Task: estimate the r2SCANh+SOC result for CGe₄Si₄Sn (space group Cm) ((100) in-plane biaxial strain of +1.5%).
Answer: E(ε) − E(0) 5.398 meV/atom and avg. in-plane stress (+ = tension) 2.855 GPa

Q: What does PET-MAD-S 1.6 (machine-learned potential) give for BaZn2Si (space group P63/mmc)?
A: The elastic stiffness coefficient c44 is 34.19 GPa, the polycrystalline Poisson's ratio ν (Hill average) is 0.274, the aggregate compressional wave velocity VP is 4.005 km/s, the polycrystalline shear wave velocity is 2.236 km/s and the Debye temperature (elastic) is 259.2 K.

Task: estimate the PET-OMat-S (machine-learned potential) result for AlRh₂W (space group P4/mmm) (+2% equibiaxial strain in (100), other strain components zero).
Answer: E(ε) − E(0) 19.14 meV/atom and avg. in-plane stress (+ = tension) 10.22 GPa

Task: estimate the revTPSS result for LaSrO2Br (space group I4mm).
Answer: me* 0.45 m0

Task: estimate the HSE06 hybrid DFT result for B₃Nb₂V₂ (space group C2/m).
Answer: lowest optical phonon frequency at Γ (imaginary shown as negative) 180.9 cm⁻¹

Q: What does WC give for Cd3Be2Se5 (space group Imm2)?
A: The calculated Eg^dir is 1.063 eV.

Task: estimate the DFT-LDA result for Ge₆Pt₇Zr₄ (space group Im3̄m).
Answer: DOS within ~0.4 eV of EF 0.736 states/eV per atom

Task: estimate the DFT (PBEsol) result for ordered Al₀.₂₅In₀.₇₅S (space group Cc).
Answer: volume per atom 22.4 Å3/atom

Task: estimate the DFT (PBEsol) result for Cr₃GaHfSe₈ (space group R3m) (parallel magnetic moments).
Answer: a-axis lattice constant 7.356 Å, c lattice constant 17.92 Å, crystallographic density Dx 6.145 g/cm3 and mean distance to the closest neighbouring atom 2.463 Å

Q: What does TASK give for gamma-O₂Se (sheared by +1.8% between the [001] and [100] axes)?
A: The calculated Eg^dir is 4.793 eV.

Q: What does EV93 give for HfZr4N5 (space group I4/mmm) (+2.4% biaxial strain in the (001) plane)?
A: The DOS within ~0.2 eV of EF is 0.350 states/eV per atom.

Task: estimate the SOGGA result for Au₃Mo₄O₁₂ (space group Im3̄) ((001) in-plane biaxial strain of -2%).
Answer: DOS within ~0.4 eV of EF 0.303 states/eV per atom

Task: estimate the HSE06 hybrid DFT result for MnCo2Tl3 (space group P4/mmm) (remark: doubtful).
Answer: formation energy 0.28 eV per atom

Task: estimate the AM05 result for HLa₂LiO₃ (space group Immm).
Answer: calculated Eg^dir 2.729 eV

Q: What does r2SCAN+rVV10 give for NbPt2Se4Te2 (space group Cm) (remark: doubtful: it includes the strain energy of another functional's geometry)?
A: The formation energy is -0.51 eV per atom.

Q: What does rVV10 give for C₄H₅BrN₂O (space group P1̄) (under 2 GPa pressure)?
A: The lowest optical phonon frequency at Γ (imaginary shown as negative) is 44.91 cm⁻¹.

Q: What does PET-MAD-S 1.6 (machine-learned potential) give for CdCu₄Sn (space group C2/m)?
A: The formation energy is 0.08 eV per atom.

Task: estimate the HSE06 hybrid DFT result for CHf₄P (space group I4₁md) (remark: doubtful: it includes the strain energy of another functional's geometry).
Answer: formation energy -0.76 eV per atom

Q: What does r2SCAN meta-GGA give for Sc2AlBN4 (space group P-6m2)?
A: The crystallographic density Dx is 3.412 g/cm3, the mean distance to the closest neighbouring atom is 1.991 Å, the a-axis lattice constant is 3.448 Å, the c lattice constant is 8.686 Å and the mean bond length between the Sc site and its 5 nearest neighbours is 2.063 Å.

Q: What does LDA+U give for CsKMoBr6 (space group F-43m) (on the lattice of CsKUBr6)?
A: The magnetization M is 0.22 Bohr magnetons per atom.

Q: What does HSE06+D3 give for N2O (space group Pnma)?
A: The longest N bond length in the first coordination shell is 1.187 Å.

Q: What does HSE06 hybrid DFT give for ordered Sr₀.₅Ca₀.₅O (space group R3̄m) ((0001) in-plane biaxial strain of +2%)?
A: The me* is 0.53 m0.

Q: What does DFT-LDA give for SiH4 (space group I-43m)?
A: The bulk modulus K is 9 GPa.
In the lab, SiH4 (silane IV, monoclinic, P21/c) shows a bulk modulus of 7.3 GPa (polycrystal, 298 K, high-pressure phase, extrapolated to zero pressure from 12.6-23.5 GPa, K0' fixed at 4, high-pressure X-ray diffraction).

Q: What does HSE06 hybrid DFT give for Al₄Co₃Cu (space group P3m1) (lattice parameters set to Co₃CuIn₄ values)?
A: The calculated energy gap is 0.00 eV.

Task: estimate the DFT (PBEsol) result for H₄MnRb₂ (space group I4/mmm) (lattice parameters set to Rb₂MgH₄ values).
Answer: mean distance to the closest neighbouring atom 2.198 Å and mean bond length between the Mn site and its 6 nearest neighbours 1.986 Å

Q: What does DFT (PBEsol) give for Co3Cu3Sn2 (space group Amm2)?
A: The formation energy is 0.04 eV per atom.

Q: What does DFT (PBEsol) give for CoCrPt₂ (space group P4/mmm) ((001) in-plane biaxial strain of +4.5%) (remark: doubtful)?
A: The a-axis lattice constant is 3.960 Å, the c lattice constant is 3.525 Å, the crystallographic density Dx is 15.05 g/cm3, the mean distance to the closest neighbouring atom is 2.651 Å, the minimum first-shell distance around Pt is 2.651 Å and the longest Pt bond length in the first coordination shell is 2.800 Å.
Experiment gives unstrained CoCrPt2 (P4/mmm) a = 3.819, c = 3.746 Å (diffraction).

Q: What does DFT (PBEsol) give for Pd₂W₃ (space group I4/mmm) ((110) in-plane biaxial strain of +2%) (remark: doubtful)?
A: The E(ε) − E(0) is 5.245 meV/atom.

Task: estimate the r2SCAN meta-GGA result for As₂CuLaNaNi (space group P6̄m2).
Answer: DOS within ~0.4 eV of EF 0.500 states/eV per atom

Q: What does DFT (PBEsol) give for RhPdNi2Ge2 (space group P4mm) (-0.75% uniaxial strain along [100])?
A: The DOS within ~0.2 eV of EF is 0.391 states/eV per atom, the E(ε) − E(0) is 0.227 meV/atom and the axial stress under uniaxial loading (tensile positive) is -0.683 GPa.

Q: What does DFT (PBEsol) give for Au₂PtSc (space group P4/mmm)?
A: The formation energy is -0.67 eV per atom.

Task: estimate the HSE06+D3 result for C₅H₁₄ClN₃ (space group P2₁/c) (under 8 GPa pressure).
Answer: calculated energy gap 5.71 eV